| Crystal | Symmetry | Theory | Volume [Å³ per atom] | measured |
|---|---|---|---|---|
| SnNaP | P63mc | optB86b-vdW | 25.4 | - |
| AlKGe | P4/nmm | r²SCAN+rVV10 | 24.9 | - |
| TaNbO2Br4 | P1 | r²SCAN+D4 | 23.2 | - |
| ScCoSi | Pnma | r2SCAN | 14.4 | - |
| LiPS4 | C2/m | r²SCAN+rVV10 | 23.6 | - |
| MoPt2-type VPt2 | Immm | r2SCAN | 14.4 | volume 14.39 Å³/atom (diffraction) |
| MgDy2Si2 | P4/mbm | r2SCAN | 21.5 | volume 21.36 Å³/atom (diffraction) |
| RuVB3 | Cmcm | r2SCAN | 8.6 | - |